Simulation summary

tetragonal LaC2 (I4/mmm), (100) surface, 9.7 Å film by PBE => DOS within ~0.2 eV of EF 0.332 states/eV per atom
orthorhombic nickel monogermanide (010) surface, d_slab = 6.9 Å by PBEsol => DOS within ~0.2 eV of EF 0.469 states/eV per atom
TaNiAl2 (I-4m2), (100) surface, 5.6 Å film by LDA => DOS within ~0.2 eV of EF 0.708 states/eV per atom
tetragonal WSi2 (I4/mmm) by PBEsol (remark: doubtful) => DOS within ~0.2 eV of EF 0.085 states/eV per atom
monoclinic LiFeI4 (C2/m, #12), two-dimensional crystal, 1 ML by vdW-DF2 => DOS within ~0.2 eV of EF 0.784 states/eV per atom, spin polarization near EF -15.49 %, highest spin magnetic moment among all atomic sites 3.567 μ_B
trigonal TaMoN2 (11-20) surface (P3m1, #156), d_slab = 4.6 Å by PBE => DOS within ~0.2 eV of EF 0.395 states/eV per atom
hcp Ag (P63/mmc), (10-10) surface, 4.9 Å film by PBEsol (remark: doubtful) => DOS within ~0.2 eV of EF 0.256 states/eV per atom
rhombohedral elemental bismuth by r²SCAN+D3(BJ)-ATM (remark: doubtful) => DOS within ~0.2 eV of EF 0.056 states/eV per atom
face-centered cubic iridium (110) surface, d_slab = 6.8 Å by revPBE => DOS within ~0.2 eV of EF 1.553 states/eV per atom
MnFeB8 (P2/m), (110) surface, 7.5 Å film by PBE => DOS within ~0.2 eV of EF 0.323 states/eV per atom, spin polarization near EF -20.27 %, highest spin magnetic moment among all atomic sites 0.488 μ_B
AuCuSn2 (Imm2), (010) surface, 10.5 Å film by PBE => DOS within ~0.2 eV of EF 0.515 states/eV per atom
rhombohedral NiPt (R-3m, #166) by LDA => DOS within ~0.2 eV of EF 1.585 states/eV per atom, Fermi velocity averaged over the Fermi surface 3.249 10⁵ m/s, spin polarization near EF -53.48 %, highest spin magnetic moment among all atomic sites 0.693 μ_B [experimental value: Ni0.5Pt0.5 (alloy, Fm-3m): ordered moment 0.28 μB (for Ni, magnetic diffuse neutron scattering)]
tetragonal PtAl (110) surface (P4/mmm, #123), d_slab = 9.0 Å by LDA => DOS within ~0.2 eV of EF 0.321 states/eV per atom
CrNiTe2 (P-3m1), (11-20) surface, 8.0 Å film by r²SCAN (remark: doubtful) => DOS within ~0.2 eV of EF 0.433 states/eV per atom, spin polarization near EF -2.25 %, highest spin magnetic moment among all atomic sites 3.461 μ_B
monoclinic molybdenum diarsenide (100) surface (C2/m, #12), d_slab = 11.8 Å by LDA => DOS within ~0.2 eV of EF 0.578 states/eV per atom
hcp Pb (P63/mmc), (0001) surface, 17.5 Å film by PBEsol => DOS within ~0.2 eV of EF 0.514 states/eV per atom